DFT results

r2SCAN+U+rVV10 predicts that monoclinic KMnO2 [C2/m] has a calculated minimum direct band gap of 2.14 eV.
DFT (r2SCAN) predicts that tetragonal NiB [I4/mmm] has a magnetic moment of 0.00 μB/atom.
When IrP2 (P21/c) is measured, the optical gap is 1.0 eV (arsenopyrite, powder, 295 K, approximate, diffuse reflectance). hybrid DFT (HSE06) gives IrP2 [P21/c] a calculated band gap of 1.20 eV.
DFT-PBE predicts that trigonal ordered Ba0.5Sr0.5AgAs [P-3m1] has a magnetic moment of 0.00 μB/atom.
r2SCAN+U predicts that Fe2VO5 [Cc] has a magnetic moment of 0.00 μB/atom.
r2SCAN+U gives orthorhombic Gd2CrO4 [Cmce] a calculated minimum direct band gap of 2.98 eV.
Measurements on CrSb (hexagonal, P63/mmc) find a density of 7.08 g/cm³. DFT (r2SCAN) gives tetragonal CrSb [P4/nmm] a density ρ of 6.85 g cm⁻³, a ΔE vs. competing phases of 169 meV/atom, a cohesive energy per atom of 2.99 eV per atom and a density of states at the Fermi level of 0.38 per eV per atom.
r2SCAN linear response, mean field predicts that monoclinic CoFeF6 [P21/c] has a mean-field Néel temperature T_N from linear-response theory of 601 K.
r2SCAN+D4 gives monoclinic BOF [P21] a volume per atom of 11.5 A^3/atom.
DFT (r2SCAN) predicts that tetragonal Cu2ZnO4 [I41/a] has a volume per atom of 10.2 A^3/atom.
Measurements on PrBS3 (Pna21) find a volume of 20.19 Å³/atom (298 K, diffraction). DFT (r2SCAN) gives PrBS3 [C2/c] a volume per atom of 23.3 A^3/atom.
r2SCAN+rVV10 predicts that rhombohedral BaPb(BO3)2 [R-3] has a volume per atom of 13.6 A^3/atom.
G0W0 with spin-orbit coupling gives monoclinic NaLu2TaO6 [P21] a calculated band gap of 6.43 eV.
r2SCAN+rVV10 gives monoclinic VOBr2 [C2] a density ρ of 4.45 g cm⁻³, a ΔE vs. competing phases of -38 meV/atom and a cohesive energy per atom of 4.33 eV per atom.
r2SCAN+D4 predicts that triclinic P4TeS4 [P1] has a density ρ of 2.58 g cm⁻³.
DFT (r2SCAN) gives tetragonal Cu3ZnSb2 [P-4m2] a density ρ of 8.19 g cm⁻³, a ΔE vs. competing phases of 130 meV/atom, a cohesive energy per atom of 2.96 eV per atom and a density of states at the Fermi level of 0.28 per eV per atom.
r2SCAN, on the structure from HSEsol, of the electrons alone, at long wavelengths gives Cu2SiSe3 [Cmc21] a r2SCAN refractive index of 3.055 and a r²SCAN-calculated refractive index anisotropy Δn of 0.199.
Measurements on Li2UMo2O10 (P-1) find a formation enthalpy of -3456 kJ/mol (powder, 298 K, HF solution calorimetry). DFT (r2SCAN) gives triclinic Li2UMo2O10 [P-1] a heat of formation of -2.52 eV per atom.
r2SCANh gives rhombohedral MnCl [R-3m] a calculated minimum direct band gap of 2.69 eV and a density ρ of 3.37 g cm⁻³.
In experiments on MgGeP2 (sphalerite, F-43m), the band gap is 2.0 eV. hybrid DFT (HSE06) predicts that MgGeP2 [P41212] has a calculated band gap of 1.84 eV.
DD-r2SCANH gives Li2BeF4 [P-3m1] a minimum direct energy gap less the fundamental gap with the dielectric-dependent hybrid DD-r²SCANH of 0.00 eV.
DFT (r2SCAN) gives orthorhombic Y2MnCo2 [Immm] a volume per atom of 18.8 A^3/atom.
r2SCAN+U gives monoclinic MnNbO4 [Pc] a volume per atom of 11.4 A^3/atom.
DD-r2SCANH with spin-orbit coupling predicts that orthorhombic Y(OH)F2·H2O [Pnma] has a calculated band gap of 10.43 eV.
DFT (r2SCAN) predicts that hexagonal Sc3B5C [P-62m] has a volume per atom of 9.7 A^3/atom.
DFT-PBE predicts that rhombohedral CdCrF6 [R-3] has a calculated minimum direct band gap of 0.17 eV.
DFT (r2SCAN) predicts that tetragonal PmPaO4 [I41/amd] has a volume per atom of 13.5 A^3/atom.
r2SCAN+rVV10 gives rhombohedral Cu3HgS8 [R-3] a volume per atom of 17.2 A^3/atom.
DFT (r2SCAN) predicts that orthorhombic Y2AlGe3 [Pnma] has a heat of formation of -0.71 eV per atom.
DFT-PBE predicts that rhombohedral Lu2W3O12 [R32] has a volume per atom of 21.5 A^3/atom.
DFT (r2SCAN) predicts that orthorhombic MoCoP [Pnma] has a max. atomic moment of 0.38 Bohr magnetons, a spontaneous magnetization of 0.04 T, an absolute spin polarisation at the Fermi level of 38 % and an E(lowest non-FM order) − E(FM) of 3 meV per magnetic atom.
DD-RSH-CAM with spin-orbit coupling gives ZnGa2GeAs4 [I-4] a calculated band gap of 0.86 eV.